{"formula": "roquesite (copper indium sulfide)", "xc": "HSE06", "theoretical largest energy gap near the Fermi level [eV]": 1.290, "theoretical highest occupied to lowest unoccupied eigenvalue gap [eV]": 1.290, "experimental value": "band gap 1.5 eV (tetragonal, direct)"}
{"formula": "hexagonal Zn₃Cu₂Ca", "sg": "#191", "xc": "r²SCAN", "a [Å]": 5.186, "length of lattice vector c [Å]": 4.133}
{"formula": "trigonal Al₅GaAs₃Sb₃", "sg": "#156", "xc": "SG4", "theoretical highest occupied to lowest unoccupied eigenvalue gap [eV]": 0.000}
{"formula": "MgFeC2O6", "sg": "R-3", "case": "Cr substituting for Fe, 1 in 4", "xc": "r2SCAN+rVV10", "density of electronic states g(E) within roughly 0.4 eV on either side of the Fermi level [states/eV per atom]": 0.190, "spin polarisation of the electronic states near the Fermi level [%]": -26.38, "total magnetization of the cell [μ_B]": 15.9, "largest atomic spin magnetic moment [μ_B]": 3.567}
{"formula": "orthorhombic W₂Ta₃C₅(010) surface", "sg": "#71", "case": "6.6 Å thick film", "xc": "r2SCAN+D3(BJ)", "remark": "doubtful: it includes the strain energy of another functional's geometry", "surface energy [J/m^2]": 1.96}
{"formula": "MgYRh", "sg": "P-62m", "case": "(10-10) surface, 12.5 Å film", "xc": "optB88-vdW", "remark": "doubtful: it includes the strain energy of another functional's geometry", "surface energy [J/m^2]": 1.25}
{"formula": "MgFeIr2", "sg": "Fm-3m", "case": "(110) surface, 8.5 Å film", "xc": "SevenNet-0 (machine-learned potential)", "surface energy [J/m^2]": 1.46}
{"formula": "monoclinic GaInB₃Sb₅", "sg": "#8", "xc": "PET-MAD-S 1.6 (machine-learned potential)", "Hill-averaged shear modulus GH [GPa]": 47.32, "aggregate Young's modulus Y (VRH) [GPa]": 116.2, "ω_max(Γ) of the simulation cell [1/cm]": 566.8, "ν (Hill average)": 0.228, "HV (empirical estimate) [GPa]": 7.145, "longitudinal wave speed cL in a polycrystal [km s⁻¹]": 4.710}
{"formula": "tetragonal Ni₂Co₃Si₁₀", "sg": "#139", "xc": "r2SCAN+rVV10", "density of electronic states g(E) within roughly 0.4 eV on either side of the Fermi level [states/eV per atom]": 0.196}
{"formula": "Mn2VPO7", "sg": "Cm", "case": "Al substituting for Mn, 1 in 8", "xc": "r²SCAN", "substitutional energy [eV]": -2.12}
{"formula": "tetragonal Pd₂SrAs₄", "sg": "#139", "xc": "HSE06", "second-order elastic constant C33 [GPa]": 119.3, "second-order elastic constant C44 [GPa]": 11.12, "ω_max(Γ) of the simulation cell [1/cm]": 288.5, "ν (Hill average)": 0.381, "longitudinal wave speed cL in a polycrystal [km s⁻¹]": 4.107, "vt (polycrystal) [km s⁻¹]": 1.801}
{"formula": "rhombohedral Cr₇Nb₆(10-11) surface", "sg": "#166", "case": "12.5 Å thick film", "xc": "r²SCAN", "electron work function [eV]": 3.87}
{"formula": "orthorhombic Ti₃SiO₈", "sg": "#71", "xc": "r²SCAN", "compression modulus [GPa]": 248}
{"formula": "La5Si3O", "sg": "P63/mcm", "case": "F substituting for O, 1 in 4", "xc": "mBEEF", "density of electronic states g(E) within roughly 0.4 eV on either side of the Fermi level [states/eV per atom]": 0.559}
{"formula": "tetragonal InY₄S₃", "sg": "#139", "xc": "MS0", "formation energy [eV/atom]": -1.71}
{"formula": "tetragonal ZnPt₃V₂", "sg": "#123", "xc": "r²SCAN", "remark": "doubtful: it includes the strain energy of another functional's geometry", "formation energy [eV/atom]": -0.62}
{"formula": "cubic Zn₂AgSc", "sg": "#225", "case": "neutral vacant silver site (Va_Ag), 32-atom simulation cell, with respect to the elemental phases", "xc": "PET-OMAD-S (machine-learned potential)", "formation energy [eV]": 1.98}
{"formula": "trigonal In₆N₄PAs", "sg": "#156", "case": "neutral arsenic antisite on the indium site (As_In) (site 5 of 6), 36-atom simulation cell, with respect to the elemental phases", "xc": "r²SCAN", "formation energy [eV]": 2.55}
{"formula": "Tl2ReCl2Br4", "sg": "C2/m", "xc": "SCAN+rVV10", "remark": "not the ground state; doubtful: it includes the strain energy of another functional's geometry", "formation energy [eV/atom]": -0.89}
{"formula": "monoclinic SnPbSSe", "sg": "#6", "case": "ultrathin sheet, 2 monolayers", "xc": "HISS", "remark": "doubtful", "CBM depth below vacuum [eV]": 5.07}
{"formula": "triclinic GaIn₂PAs₂", "sg": "#1", "case": "substitutional sulfur impurity at the phosphorus site (S_P), site fraction 1/6", "xc": "PET-OMat-S (machine-learned potential)", "substitutional energy [eV]": -0.39}
{"formula": "tetragonal Pd₃NbMg₂(110) surface", "sg": "#123", "case": "4.1 Å thick film", "xc": "r²SCAN", "density of electronic states g(E) within roughly 0.2 eV on either side of the Fermi level [states/eV per atom]": 0.772}
{"formula": "orthorhombic Cr₃CN(110) surface", "sg": "#63", "case": "5.3 Å thick film", "xc": "r²SCAN", "density of electronic states g(E) within roughly 0.2 eV on either side of the Fermi level [states/eV per atom]": 0.840}
{"formula": "monoclinic PbCdS₂", "sg": "#12", "xc": "r²SCAN", "Hill-averaged shear modulus GH [GPa]": 28.33, "aggregate Young's modulus Y (VRH) [GPa]": 74.19, "ν (Hill average)": 0.309, "longitudinal wave speed cL in a polycrystal [km s⁻¹]": 3.886, "vt (polycrystal) [km s⁻¹]": 2.043, "Debye temperature ΘD from the average sound velocity [K]": 237.6}
{"formula": "Co3Si", "sg": "I4/mmm", "xc": "PBEsol+DMFT", "long-time d-shell moment in the paramagnet (maximum over sites) [μ_B]": 0.513, "max. instantaneous d moment [μ_B]": 1.489, "mass enhancement m*/m": 1.679}
{"formula": "cubic InZnScY", "sg": "#216", "case": "neutral vacant indium site (Va_In), 32-atom simulation cell, with respect to the elemental phases", "xc": "SG4", "remark": "doubtful: it includes the strain energy of another functional's geometry", "formation energy [eV]": 2.06}
{"formula": "BaCo2Si2", "sg": "I4/mmm", "case": "Ni substituting for Si, 1 in 10", "xc": "SOGGA", "remark": "doubtful: this method may have relaxed the cell to another structure than the given one", "density of electronic states g(E) within roughly 0.4 eV on either side of the Fermi level [states/eV per atom]": 0.685}
{"formula": "tetragonal Al₄Ni₅Sc", "sg": "#123", "xc": "GGA-PBEsol", "compression modulus [GPa]": 158}
{"formula": "Rb3MoSe4", "sg": "I-43m", "xc": "TM", "largest atomic spin magnetic moment [μ_B]": 0.766}
{"formula": "tetragonal Ga₄Co₂Fe", "sg": "#139", "case": "neutral iron antisite on the gallium site (Fe_Ga), 28-atom simulation cell, with respect to the elemental phases", "xc": "r²SCAN", "remark": "doubtful", "formation energy [eV]": 0.89}
{"formula": "orthorhombic Al₂Ru(010) surface", "sg": "#70", "case": "6.0 Å thick film", "xc": "HSE03", "remark": "doubtful", "electron work function [eV]": 4.81}
{"formula": "delafossite copper gallium oxide", "sg": "#166", "case": "substitutional sodium impurity at the gallium site (Na_Ga), 7.69% Na doping", "xc": "GGA-PBEsol", "theoretical largest energy gap near the Fermi level [eV]": 1.127, "theoretical highest occupied to lowest unoccupied eigenvalue gap [eV]": 0.000, "experimental value": "undoped CuGaO2 (R-3m): band gap 2.55 eV (powder, optical absorption)"}